DFT results

Compound & Space group & Case & Functional & Volume [Å³ per atom] & experiment \\
\hline
ordered Nb₀.₂₅Ta₀.₇₅O₂ & Cm, #8 & - & r²SCAN & 13.0 & - \\
CoPtSi₄ & R3̄m, #166 & - & DFT-LDA & 14.0 & - \\
CaP₂Zr & R3̄m, #166 & - & DFT-LDA & 19.9 & - \\
ordered Ga₁.₅Al₀.₅O₃ & Cm, #8 & uniaxial [010] strain of -2% & GFN1-xTB (tight binding) & 11.0 & - \\
Br₁₀CdCs₆Zn & I4̄2m, #121 & - & GGA-PBE & 42.9 & - \\
MgZnSi2N4 & Pc & -1% biaxial strain in the (001) plane & GGA-PBE & 10.6 & - \\
CaLi₃MnN₃ & R3̄, #148 & - & GGA-PBE & 10.9 & - \\
γ-CuBr & F-43m & +2% uniaxial strain along [111] & PBE+D3(BJ) & 22.9 & unstrained CuBr (F-43m): volume = 23.09 Å³/atom (diffraction) \\
ordered Mg₀.₅Zn₀.₅O & Cm, #8 & uniaxial [010] strain of -2.4% & r²SCAN & 11.7 & - \\
SrBiSbO6 & P312 & - & GGA-PBE & 15.8 & - \\
CO₄Si & I4̄, #82 & - & GGA-PBE & 10.8 & - \\
HfN₃TiV & I4mm, #107 & +2.4% equibiaxial strain in (001) & GGA-PBEsol & 10.3 & - \\